Calculated properties

1. NbNi<sub>2</sub>Fe (P4/mmm, No. 123): DFT (PBEsol) (remark: doubtful: the cell is unstable against strain in DFT) elastic tensor component C<sub>11</sub> 210.4 GPa, elastic tensor component C<sub>12</sub> 256.0 GPa, elastic tensor component C<sub>13</sub> 139.4 GPa, elastic tensor component C<sub>33</sub> 366.7 GPa, elastic tensor component C<sub>44</sub> 71.75 GPa
2. Ru<sub>2</sub>CoNiAl<sub>4</sub> (P4mm, No. 99): DFT (PBEsol) density of electronic states g(E) within roughly 0.2 eV on either side of the Fermi level 0.593 states/eV per atom
3. HgZn<sub>4</sub>SeTe<sub>4</sub> (Cm, No. 8), pressurized to 4.5 GPa: B1WC calculated lowest direct bandgap 1.542 eV
4. Co2IrSi2 (P3m1): PET-OMat-S (machine-learned potential) lowest optical phonon frequency at Γ (imaginary shown as negative) 82.59 cm^-1
5. Cd<sub>3</sub>HgSe<sub>4</sub> (Pm, No. 6), ε<sub>biax</sub> = -2.4% in the (100) plane: PET-MAD-S 1.6 (machine-learned potential) E<sub>strain</sub> 8.400 meV per atom, average in-plane normal stress (+ tensile, − compressive) -1.943 GPa
6. C<sub>2</sub>N<sub>2</sub>S (Pbca, No. 61): HSE06+D3(BJ) calculated lowest direct bandgap 4.936 eV
7. Ca3BiClBr2 (P4/mmm): SevenNet-0+D3(BJ) (machine-learned potential) (remark: without LO-TO splitting) highest phonon wavenumber at q = 0 (without LO–TO splitting) 211 cm^-1
8. CuCd<sub>2</sub>GaS<sub>4</sub> (I-42m, No. 121), [001] axis strained by -1.5%, remaining dimensions unchanged: DFT (PBEsol) conduction-band effective mass 0.11 m_e
9. C6H4BrNO2 (P-1), at 1.5 GPa: HSE06+D3 a-axis length 3.720 Å, unit-cell parameter b 5.710 Å, c-axis lattice parameter 14.42 Å, ρ 2.260 g cm⁻³, mean NN distance 1.206 Å, average distance from the Br site to its first coordination shell 1.884 Å
10. Mn<sub>6</sub>RuPd (Pm-3, No. 200): DFT-LDA (remark: not the ground state) density of electronic states g(E) within roughly 0.2 eV on either side of the Fermi level 1.893 states/eV per atom, spin polarization near the Fermi level 42.87 %, largest local spin magnetic moment μ<sub>spin</sub> 2.240 μB
11. Ba3Bi2 (R-3c): DFT-LDA calculated lowest direct bandgap 0.599 eV
12. Ca<sub>6</sub>MoWO<sub>12</sub> (R-3, No. 148), +3% [11-20] uniaxial strain: r2SCAN meta-GGA c-axis lattice parameter 10.86 Å, ρ 4.190 g cm⁻³, mean NN distance 2.046 Å, minimum first-shell coordination distance d<sub>min</sub> of W 1.931 Å, maximum distance from W to its first-shell neighbors 1.942 Å, avg. transverse strain ε<sub>T</sub> -0.915 %
13. HfTiZr<sub>4</sub>Sn<sub>4</sub> (P4/m, No. 83): DFT (PBEsol) lowest optical phonon frequency at Γ (imaginary shown as negative) 73.21 cm^-1
14. TiMo<sub>2</sub>Al<sub>2</sub> (P4/mbm, No. 127), ε<sub>biax</sub> = -3.6% in the (110) plane: PET-OMat-S (machine-learned potential) E<sub>strain</sub> 46.21 meV per atom, average in-plane normal stress (+ tensile, − compressive) -13.74 GPa
15. Fe<sub>3</sub>Co<sub>4</sub> (R3, No. 146): MACE-MPA-0 (machine-learned potential) average volume per atom 11.5 Å³ per atom
16. C<sub>32</sub>H<sub>26</sub>P<sub>2</sub>O<sub>4</sub> (P-1, No. 2): vdW-DF3-opt2 conduction-band effective mass 1.83 m_e
17. Au3Cu (Pm-3m): DFT (PBEsol) Fermi velocity averaged over the Fermi surface 8.284 10⁵ m/s
18. LiAgB<sub>2</sub>S<sub>4</sub> (I-4, No. 82): HSE06 hybrid DFT E<sub>f</sub> -0.60 eV/atom
19. Mg<sub>2</sub>HgZn<sub>2</sub>Te<sub>5</sub> (I-4m2, No. 119): PET-MAD-S 1.6+D3(BJ) (machine-learned potential) elastic tensor component C<sub>44</sub> 22.75 GPa, VRH Poisson's ratio 0.325, v<sub>L</sub> (polycrystal) 3.455 km s⁻¹, speed of sound (shear waves, polycrystal) 1.761 km s⁻¹, Debye characteristic temperature from elastic data 186.5 K
20. BaMg2Ag3 (P4/mmm): DFT (PBEsol) bulk elastic modulus 49 GPa
21. InAuAs<sub>2</sub> (C2/m, No. 12), ε<sub>biax</sub> = +1.6% in the (001) plane: DFT (PBEsol) calculated bandgap energy 0.00 eV
22. Al<sub>2</sub>TaNbO<sub>8</sub> (P2, No. 3): DD-RSH-CAM calculated lowest direct bandgap 6.214 eV, median optical excitation energy 11.57 eV
23. carbon dioxide-III (Cmce, No. 64), pressurized to 4 GPa: PET-MAD-S 1.6+D3(BJ) (machine-learned potential) average volume per atom 11.5 Å³ per atom; vs lab value: CO2 (Pa-3) at ambient pressure: volume = 14.82 Å³/atom (150 K, diffraction)
24. Ta<sub>3</sub>CrAl<sub>2</sub>C<sub>2</sub> (P3m1, No. 156): vdW-DF2 (remark: doubtful: it includes the strain energy of another functional's geometry) E<sub>f</sub> -0.34 eV/atom
25. Fe<sub>2</sub>CoMn<sub>3</sub> (P2/m, No. 10): DFT (PBEsol) (remark: not the ground state; doubtful) E<sub>f</sub> 0.00 eV/atom
26. Yb<sub>2</sub>O<sub>2</sub>S (ytterbium oxysulfide) (P-3m1, No. 164), pressurized to 12 GPa: r2SCAN+rVV10 (remark: 4f levels left out) calculated lowest direct bandgap 3.790 eV
27. Li<sub>2</sub>ZnSiTe<sub>4</sub> (I-4, No. 82): r2SCAN meta-GGA elastic tensor component C<sub>13</sub> 26.42 GPa, elastic tensor component C<sub>33</sub> 41.36 GPa, elastic tensor component C<sub>44</sub> 21.39 GPa, VRH Poisson's ratio 0.299, v<sub>L</sub> (polycrystal) 3.351 km s⁻¹, speed of sound (shear waves, polycrystal) 1.794 km s⁻¹
28. CrPd<sub>4</sub>Au<sub>3</sub> (I4/mmm, No. 139), ferromagnetic (110) planes stacked antiferromagnetically: DFT (PBEsol) density of electronic states g(E) within roughly 0.4 eV on either side of the Fermi level 0.815 states/eV per atom, largest local spin magnetic moment μ<sub>spin</sub> 3.039 μB, energy relative to the FM-initialized state -19.22 meV per Cr atom
29. CsCl-type BaO (Pm-3m): r2SCAN meta-GGA calculated bandgap energy 2.27 eV; vs lab value: BaO (rocksalt, Fm-3m): band gap = 4.0 eV
30. YAu4Hg2 (I4/mmm): MN12-L density of electronic states g(E) within roughly 0.2 eV on either side of the Fermi level 0.396 states/eV per atom
31. alpha-cristobalite silica: DFT (PBEsol) average volume per atom 14.7 Å³ per atom; vs lab value: volume = 14.27 Å³/atom (diffraction)
32. TaW<sub>2</sub>C (Cmmm, No. 65): PET-OMat-S (machine-learned potential) lowest optical phonon frequency at Γ (imaginary shown as negative) 66.30 cm^-1